Calculated properties

formula  symmetry  case  method  remark  result  expt.
gamma-InSe  -  +0.8% axial strain in the [11-20] direction  PBE+D3(BJ)  doubtful: the gap is so narrow that the bands may be inverted  electron effective mass m* 0.06 m₀  unstrained InSe (layered, R3m): electron mass = 0.081 m_e (along c, cyclotron resonance)
MgLi2SiO4  P-3m1  -  rigid-ion Morse (force field)  without LO-TO splitting  maximum zone-center phonon frequency (no LO-TO splitting) 1453 cm-1  -